Calculated properties

1. Ru3LuB2 in P6/mmm, No. 191: DFT (r2SCAN) atomic volume 12.8 Å³/atom; vs observed: volume = 12.88 Å³/atom (diffraction)
2. Cs5K3Cl8 in R-3m: r2SCAN+rVV10 energy separation between the two highest valence bands 0.00 eV
3. RbNa2SbBr6 in R3: r2SCAN with spin–orbit coupling spin-splitting energy ΔE (VB) 67 meV, conduction-band split-off energy 0.48 eV, CB spin splitting 110 meV
4. Y2Ir3CuGa4 in P-4m2: DFT (r2SCAN) unscreened Drude plasma energy 4.29 eV, lowest bare plasma energy over all polarisations 2.78 eV, energy of the lowest-lying plasmon 15.84 eV, localised surface plasmon Q factor (−ε_1/ε_2) for 633 nm light 0.41, absorptance averaged over the solar spectrum in the opaque limit 38 %, fraction of daylight transmitted by a 10-nm-thick film 31 %
5. CoFe5V6 in Immm, No. 71: DFT (r2SCAN) (remark: metallic, and in good metals electrons carry most of the heat) ratio of bulk to shear moduli (K/G) 1.46, longitudinal wave velocity 5.87 km s⁻¹, speed of sound (transverse waves) 3.51 km s⁻¹, v_m 3.89 km s⁻¹, Debye temperature (Θ_D) 500 K, minimum phonon thermal conductivity 1.3 W m-1 K-1
6. Mn4LaS8 in R-3m, No. 166: DFT (r2SCAN) La 5d PDOS at E_F (states/eV/La atom) 0.18, La 4f PDOS at E_F (states/eV/La atom) 0.078, Mn 3d PDOS at E_F (states/eV/Mn atom) 0.57, S 3p PDOS at E_F (states/eV/S atom) 0.46
7. Ir7Si in Fm-3m, No. 225: DFT (r2SCAN) average QTAIM atomic volume of Ir 14.6 Å^3, average QTAIM atomic volume of Si 9.7 Å^3
8. C9H4Cl6O4 in P21: r2SCAN+rVV10 shifted to the HSE06 gap threshold energy for direct absorption of 1 per micrometer 4.95 eV, calculated absorption threshold measured from the band-gap energy 0.01 eV, threshold energy for direct absorption of 10 per micrometer 5.04 eV, absorption coefficient at 589 nm from direct transitions 0.00 per μm, limiting efficiency of a 0.5-micrometre-thick solar cell based on the direct absorption spectrum 0.0 %
9. Pu3Sb in Pm-3m: r2SCAN+rVV10 J_s 2.04 T, spin polarization at the Fermi level 86 %
10. PtMg2Ac in Cmcm, No. 63: DFT (r2SCAN) real part of the relative permittivity at 633 nm -2.9, imaginary part of the dielectric function at 633 nm 19
11. Rb2NiF6 in Fm-3m: r2SCAN+U modulus of elasticity in shear 10.3 GPa, elastic modulus (E) 26.7 GPa, Poisson's ratio 0.30, ρ_calc 3.84 g/cc, bulk modulus of elasticity 22.2 GPa, universal anisotropy index A^U 0.02
12. Fe2HoGe2 in I4/mmm, No. 139: DFT (r2SCAN) mean Fe spin magnetic moment including the spin polarization it induces 2.63 Bohr magnetons
13. Cu2Sr in P6/mmm, No. 191: DFT (r2SCAN) product of resistivity and electron mean free path along the least favourable axis 20.5 ×10⁻¹⁶ Ω m²
14. ZnCrSnF6 in Cc: hybrid DFT (HSE06) maximum absolute site-projected moment within Cr spheres 3.08 Bohr magnetons
15. Sr3Si8P14 in P21/c, No. 14: DFT (r2SCAN) number of electrons in occupied 3p states per Si atom 2.5, number of electrons in occupied 3p states per P atom 3.8, phosphorus 3p band centre (filled states only, valence band top at zero) -3.27 eV
16. Fe3VNb2 in P63/mmc, No. 194: DFT (r2SCAN) ΔH_f -0.08 eV/atom
17. Zn3PdLa in Cmcm, No. 63: DFT (r2SCAN) mean net atomic charge of La from Bader analysis 1.53 e, mean net atomic charge of Pd from Bader analysis -1.03 e, mean net atomic charge of Zn from Bader analysis -0.17 e
18. AgPt2S4 in P2/m: DFT (r2SCAN) ratio of bulk to shear moduli (K/G) 2.84, longitudinal wave velocity 4.20 km s⁻¹, speed of sound (transverse waves) 2.05 km s⁻¹, v_m 2.31 km s⁻¹, Debye temperature (Θ_D) 255 K, minimum phonon thermal conductivity 0.64 W m-1 K-1
19. Pt6FeNb in P4/mmm, No. 123: DFT (r2SCAN) ΔH_f -0.51 eV/atom
20. Rb3ThBr7 in Cm: r2SCAN+rVV10 bromine 4p band centre (filled states only, valence band top at zero) -1.59 eV
21. Rb2SnSbH in P21/m: r2SCAN+rVV10 ΔH_f -0.42 eV/atom
22. Sn3MgLa5 in P63/mcm, No. 193: DFT (r2SCAN) Mg-site V_zz -0.75 ×10²¹ V/m², η_Q(Mg) 0.00, magnitude of the Mg quadrupole coupling constant 3.63 MHz, highest ν_NQR(Mg) 1.09 MHz, Sn-site V_zz -6.49 ×10²¹ V/m², η_Q(Sn) 0.42
23. Al6RhSr in P4/mmm, No. 123: DFT (r2SCAN) number of electrons in occupied 4d states per Rh atom 8.6, barycentre of the filled part of the Rh 4d band referenced to the Fermi energy -2.90 eV, number of electrons in occupied 3p states per Al atom 2.2, barycentre of the filled part of the Al 3p band referenced to the Fermi energy -2.97 eV
24. Ag2Au9Zn in P4/mmm: DFT (r2SCAN) mean net atomic charge of Ag from Bader analysis 0.29 e, mean net atomic charge of Au from Bader analysis -0.14 e, mean net atomic charge of Zn from Bader analysis 0.72 e